crystal; space group; theory; remark; ΔEf [eV atom⁻¹]; expt.
LaPO4; I41/amd; r2SCAN; doubtful: it includes the strain energy of another functional's geometry; -3.32; LaPO4 (P21/c): formation enthalpy = -1994 kJ/mol (powder, 298 K, oxide melt solution calorimetry)
Zn2InGaO5; P6_3/mmc, no. 194; SevenNet-l3i5 (machine-learned potential); -; -1.60; -
Pt3Ir5Si4; P3m1, no. 156; MACE-MPA-0 (machine-learned potential); -; -0.45; -
GdGaAl2O6; Cm, no. 8; r2SCAN; doubtful: it includes the strain energy of another functional's geometry; -2.86; -
Sn3Si5; R3m, no. 160; LDA; -; 0.13; -
KCuCrN2; P-4m2; PBE; -; 0.02; -
GaAlO3; R3, no. 146; r2SCAN+D4; doubtful: it includes the strain energy of another functional's geometry; -2.78; -
PNbSe4; Cmmm, no. 65; RPBE; doubtful: it includes the strain energy of another functional's geometry; -0.09; -
SrCaNb2O6; I-42m; SevenNet-0 (machine-learned potential); -; -2.76; -
Ge2ZrSiO6; Pmm2, no. 25; PBEsol; -; -2.14; -
SnBi; P6_3/mmc, no. 194; PBE; -; 0.08; -
Cd3SeTe2; I4/mmm; PET-OMAD-S (machine-learned potential); -; -0.31; -